DFT results

Q: What does HSE give for SrHfSb2O8 (space group P-3m1)?
A: The calculated bandgap is 4.07 eV.

Task: estimate the DD-r2SCANH result for cuprite (cuprous oxide) (shear strain of +6.75% between the [110] and [001] directions).
Answer: calculated bandgap 1.72 eV
When unstrained Cu2O (Pn-3m) is measured, the band gap is 2.2 eV (direct).

Q: What does HSE give for copper zinc germanium selenide (space group Fmm2)?
A: The calculated bandgap is 0.84 eV.
Experimentally, Cu2ZnGeSe4 (phase not stated) has a band gap of 1.6 eV (direct).

Task: estimate the HSE result for AgLuSSe2Sr (space group Cmcm) (lattice parameters set to SrScAgSSe2 values).
Answer: calculated bandgap 2.24 eV

Task: estimate the PBEsol+DMFT result for AsC2SeV4 (space group P-6m2).
Answer: calculated bandgap 0.00 eV

Q: What does r²SCAN give for AgAlRu3W3 (space group Pmm2)?
A: The calculated bandgap is 0.00 eV.

Task: estimate the r2SCAN+rVV10 result for C10H4N2S2 (space group P21/c) (+3% biaxial strain in the (010) plane, other dimensions held).
Answer: calculated bandgap 2.07 eV

Task: estimate the HSE result for scheelite-type scandium vanadate (-0.8% strain applied along the [110] axis).
Answer: calculated bandgap 4.02 eV
Experimentally, unstrained ScVO4 (I41/amd) has an optical gap of 3.49 eV (77 K, lowest band of the luminescence excitation spectrum).

Task: estimate the HSE06@PBE result for HLiTe (space group Pmc21) (+0.75% biaxial strain parallel to (100)).
Answer: calculated bandgap 2.72 eV

Task: estimate the HSE06+D3(BJ) result for CH4N2Te (space group P4/nmm).
Answer: calculated bandgap 3.81 eV

Task: estimate the mTASK result for S6SnTiZr (space group R3) (+2% biaxial strain parallel to (0001)).
Answer: calculated bandgap 1.12 eV

Q: What does r²SCAN give for GeSe4Sn (space group P-42c)?
A: The calculated bandgap is 0.91 eV.

Q: What does HSE give for TaTe8W3 (space group P-6m2)?
A: The calculated bandgap is 0.00 eV.

Q: What does HSE give for Al2NbO8V (space group Pmma) (+2.4% biaxial strain parallel to (001))?
A: The calculated bandgap is 4.55 eV.

Task: estimate the vdW-DF-cx result for AsAuN2Ti4 (space group P-6m2).
Answer: calculated bandgap 0.00 eV

Q: What does mBEEF give for Mo5Ta2 (space group R-3m) (+2% biaxial strain parallel to (10-10))?
A: The calculated bandgap is 0.00 eV.